| Formula | Space group | System | Method | Remark | Result | experimental value |
|---|---|---|---|---|---|---|
| SnO (tin monoxide) | Pmn2$_{1}$ | +5.4% [001]/[010] shear strain | HSEsol | - | calculated minimum direct band gap 2.683 eV | unstrained SnO (P4/nmm): smallest direct gap = 2.5 eV |
| Si$_{2}$CGe | Cmm2 | ε_[001] = +2%, uniaxial | DFT-PBEsol | - | V/N 15.1 Å³ per atom | - |
| InSe (indium monoselenide) | I4/mmm | -2% (110) biaxial strain | DFT (r2SCAN) | - | ε$_{zz}$ (z normal to the (110) plane) 1.064 % | - |
| PtRhTa$_{2}$ | Cmmm | - | MACE-MPA-0 (machine-learned potential) | - | lowest q = 0 optical phonon frequency ν$_{opt}$ (minus sign if imaginary) 63.75 cm⁻¹ | - |
| CeCu2Si2 | I4/mmm | - | DFT (LDA) | - | V/N 15.4 Å³ per atom | volume = 16.59 Å³/atom (198 K, diffraction) |
| CsGeH | P2$_{1}$/m | - | DFT-PBEsol | without LO-TO splitting | top zone-centre optical mode 1694 cm⁻¹ | - |
| HfVO4 | I41md | +0.5% uniaxial strain along [100] | DFT (r2SCAN) | - | DOS within ~0.4 eV of E$_{F}$ 0.249 states/eV per atom; spin polarisation in the vicinity of the Fermi level 99.95 %; maximum atom-resolved spin moment 1.040 Bohr magnetons; total energy per atom referenced to zero strain 0.304 meV/atom; uniaxial normal stress (compression negative) 2.130 GPa | - |
| TiSi2-type titanium digermanide | - | +3% strain along the [010] axis, no transverse cell relaxation | DFT (r2SCAN) | - | mean distance to the closest neighbouring atom 2.623 Å; shortest Ge–neighbor distance in the first coordination shell 2.623 Å; maximum first-shell bond length around germanium 3.002 Å | - |
| C$_{12}$H$_{4}$P$_{2}$Se$_{2}$ | P$\bar{1}$ | - | HSE06+D3 | - | cell parameter a 4.084 Å; b 8.644 Å; lattice parameter c 17.59 Å; density 1.980 g cm⁻³; mean distance to the closest neighbouring atom 1.327 Å; shortest C–neighbor distance in the first coordination shell 1.079 Å | - |
| FeNb$_{2}$Ta$_{3}$ | Cmmm | magnetic moments reversed on every other (110) plane | hybrid DFT (HSE06) | doubtful: it includes the strain energy of another functional's geometry | ΔE relative to the FM-initialized calculation -64.04 meV per Fe atom | - |
| Co5GaC2 | Immm | +0.5% biaxial strain in the (001) plane | DFT-PBEsol | - | DOS within ~0.4 eV of E$_{F}$ 0.860 states/eV per atom; maximum atom-resolved spin moment 0.890 Bohr magnetons; total energy per atom referenced to zero strain 0.528 meV/atom; direction-averaged in-plane stress σ$_{ip}$ (positive for tension) 1.667 GPa | - |
| Au3Cu | Pmmn | - | r²SCAN+SOC | - | DOS within ~0.2 eV of E$_{F}$ 0.301 states/eV per atom | - |
| C4H4O2 | P21 | - | HSE06+D3 | - | cell parameter a 3.857 Å; b 7.068 Å; lattice parameter c 7.631 Å; density 1.369 g cm⁻³; mean distance to the closest neighbouring atom 1.124 Å; β (conventional cell) 101.3 ° | a = 7.887, b = 7.121, c = 3.937 Å (single crystal, single-crystal X-ray diffraction, on the paper's own axes) |
| GaTi$_{3}$ | I4/mmm | +2% (001) biaxial strain | r²SCAN-L | - | DOS within ~0.2 eV of E$_{F}$ 0.944 states/eV per atom; average Fermi velocity 2.349 10⁵ m/s | - |
| CuCoAlIr | P3m1 | - | DFT (r2SCAN) | - | magnetic moment 0.45 μB per atom | - |
| In$_{2}$Sn$_{3}$Se$_{6}$ | P$\bar{3}$1m | - | MACE-MPA-0 (machine-learned potential) | - | V/N 28.5 Å³ per atom | - |
| orthorhombic tin selenide | Pnma | +1.12% [010]/[001] shear strain | GLLB-SC | - | calculated minimum direct band gap 1.444 eV | unstrained SnSe (orthorhombic (GeS-type, Pnma)): smallest direct gap = 1.07 eV (single crystal, 20 K, photoreflectance) |
| TaBAsO | P4/nmm | - | DFT-PBEsol | - | DOS within ~0.2 eV of E$_{F}$ 0.465 states/eV per atom | - |
| CdPbSTe | R3m | -3% (0001) biaxial strain | hybrid DFT (HSE06) | - | calculated minimum direct band gap 1.118 eV; total energy per atom referenced to zero strain 14.46 meV/atom; direction-averaged in-plane stress σ$_{ip}$ (positive for tension) -2.902 GPa | - |
| NiCo$_{7}$Ir$_{2}$ | P3m1 | at 20 GPa | PBEsol+DMFT | - | maximum dynamically screened moment of a d shell in the paramagnetic state 0.744 Bohr magnetons; maximum instantaneous local moment of a d shell 1.599 Bohr magnetons; quasiparticle mass enhancement 1/Z 1.908 | - |
| FrCrTe2 | R-3m | - | MS2 | - | V/N 32.6 Å³ per atom | - |
| Ga$_{2}$Ni$_{4}$YLa | P$\bar{6}$m2 | +2.4% (0001) biaxial strain | DFT (r2SCAN) | - | V/N 17.7 Å³ per atom | - |
| ordered Ge$_{0.2}$Si$_{0.8}$C | P3m1 | - | SCAN | - | V/N 10.6 Å³ per atom | - |
| Sn$_{2}$GeC$_{5}$ | Amm2 | - | hybrid DFT (HSE06) | - | calculated minimum direct band gap 0.585 eV | - |